Simulation summary

Q: What does HSE06@PBE give for Ga2O3 in R-3?
A: The calculated smallest direct gap is 4.222 eV.
Measurements on Ga2O3 (β, C2/m) find a smallest direct gap of 4.9 eV (ARPES).

Task: estimate the DFT-HSE06 result for the (010) ordered Zr0.25Ti0.75O2 surface in Cmmm, no. 65 (9.8 Å slab).
Answer: calculated smallest direct gap 3.181 eV

Task: estimate the DFT-PBE result for the (11-20) ordered SnS0.5Se0.5 surface in R-3m, no. 166 (4.1 Å slab).
Answer: calculated smallest direct gap 1.471 eV

Q: What does HSE06@PBE give for the (010) surface of Mg3Se2S in Cmc21 (10.8 Å film)?
A: The calculated smallest direct gap is 3.728 eV.

Q: What does HSE06@PBE give for the (100) ordered Sn0.5Ge0.5O2 surface in I-4m2, no. 119 (3.9 Å slab)?
A: The calculated smallest direct gap is 4.165 eV.

Task: estimate the HSEsol result for ordered Hf0.5Zr0.5NI in R3m, no. 160.
Answer: calculated smallest direct gap 2.843 eV

Task: estimate the HSE06@PBE result for a sheet of InGaSe2 in P63mc (1 layer).
Answer: calculated smallest direct gap 2.425 eV

Task: estimate the DFT-HSE06 result for the (010) surface of H-LaBO3 in P21/m (5.1 Å film).
Answer: calculated smallest direct gap 5.300 eV

Task: estimate the DFT-HSE06 result for ordered In0.5Ga0.5As in Pmn2_1, no. 31.
Answer: calculated smallest direct gap 0.674 eV
In experiments on In0.5Ga0.5As (alloy, F-43m), the band gap is 0.81 eV.

Q: What does DFT-PBE give for a (11-20) slab of NaYF4 (roughly 8 Å in thickness, a {110} face of the cubic parent, outermost yttrium substituted with scandium)?
A: The calculated smallest direct gap is 6.561 eV.

Task: estimate the HSE06@PBE result for an ultrathin sheet of alpha-ZrNBr (1-layer).
Answer: calculated smallest direct gap 3.149 eV

Q: What does DFT-HSE06 give for an ultrathin sheet of GeBiSbSe4 in R3m, no. 160 (1-layer)?
A: The calculated smallest direct gap is 0.703 eV.

Q: What does DFT-HSE06 give for the (11-20) ordered Hg0.5Zn0.5Se surface in R3m, no. 160 (8.3 Å slab)?
A: The calculated smallest direct gap is 1.929 eV.

Task: estimate the HSE06@PBE result for the (11-20) CsLiS surface in P6_3/mmc, no. 194 (8.5 Å slab).
Answer: calculated smallest direct gap 3.000 eV

Task: estimate the HSE06@PBE result for the (110) zinc-blende ZnTe surface (13.1 Å slab).
Answer: calculated smallest direct gap 2.303 eV
In the lab, bulk ZnTe (F-43m) shows a band gap of 2.26 eV.

Q: What does rev-vdW-DF2 give for the (010) ordered Ge0.5Si0.5O2 surface in Cmmm, no. 65 (12.4 Å slab)?
A: The calculated smallest direct gap is 2.156 eV.

Q: What does DFT-HSE06 give for an ultrathin sheet of 3R-MoS2 in R3m, no. 160 (2 layers thick)?
A: The calculated smallest direct gap is 2.314 eV.

Task: estimate the DFT (LDA) result for a sheet of BiSbS2I2 in Pmc21 (2 layers).
Answer: calculated smallest direct gap 1.538 eV

Q: What does DFT-HSE06 give for a (110) slab of SiO2 (slab thickness of about 12 Å)?
A: The calculated smallest direct gap is 5.817 eV.

Task: estimate the PBE0+D3(BJ)-ATM result for the (11-20) CaCdGeP2 surface in P6_3mc, no. 186 (7.9 Å slab) (remark: doubtful: the step to a band edge, which was taken from another method's bands, may not hold here).
Answer: calculated smallest direct gap 1.033 eV

Q: What does PBE+D3(BJ) give for a sheet of As2Se3 in C2/m (2 layers)?
A: The calculated smallest direct gap is 0.788 eV.
Experiment gives bulk As2Se3 (phase not stated) a smallest direct gap of 2.0 eV (single crystal, 300 K, optical absorption).

Task: estimate the HSE06@PBE result for the (010) Ta2O5 surface in Pmmn, no. 59 (13.0 Å slab).
Answer: calculated smallest direct gap 3.874 eV
When bulk Ta2O5 (Amm2) is measured, the band gap is 4.0 eV (powder, diffuse reflectance).

Task: estimate the PBE0@PBE result for Si2GeN4 in P2_1/m, no. 11.
Answer: calculated smallest direct gap 6.301 eV

Task: estimate the DFT-PBE result for 4H-SiC in P6_3mc, no. 186.
Answer: calculated smallest direct gap 3.344 eV
When SiC (3C, F-43m) is measured, the smallest direct gap is 6.0 eV (298 K).

Task: estimate the DFT-HSE06 result for the (11-20) Mg3STe2 surface in P-3m1, no. 164 (8.0 Å slab).
Answer: calculated smallest direct gap 1.874 eV

Task: estimate the DFT-PBE result for ordered In0.5Ga0.5N in Pmc2_1, no. 26.
Answer: calculated smallest direct gap 0.630 eV
In experiments on In0.5Ga0.5N (alloy, wurtzite, P63mc), the band gap is 1.75 eV (film, 295 K, optical absorption).

Q: What does DFT (LDA) give for the (010) CsPbBr3 surface in Pnma, no. 62 (9.0 Å slab)?
A: The calculated smallest direct gap is 3.009 eV.

Q: What does PBE0@PBE give for the (110) surface of ZrGeTe4 in Cmc21 (3.9 Å film)?
A: The calculated smallest direct gap is 2.864 eV.

Task: estimate the DFT (LDA) result for the (100) PbGeSSe surface in Pmn2_1, no. 31 (4.1 Å slab).
Answer: calculated smallest direct gap 1.349 eV

Q: What does HSE06@PBE give for the (11-20) ZnSiN2 surface in P3m1, no. 156 (6.1 Å slab)?
A: The calculated smallest direct gap is 2.747 eV.

Task: estimate the rSCAN result for the (0001) Sc2O3 surface in P-3m1, no. 164 (22.2 Å slab).
Answer: calculated smallest direct gap 4.559 eV
When bulk Sc2O3 (Ia-3) is measured, the optical gap is 5.65 eV (polycrystal, Tauc analysis of the UV absorption edge).

Task: estimate the PW91 result for the (11-20) wurtzite CuCl surface (3.8 Å slab).
Answer: calculated smallest direct gap 2.021 eV
In experiments on bulk CuCl (F-43m), the band gap is 3.4 eV (direct).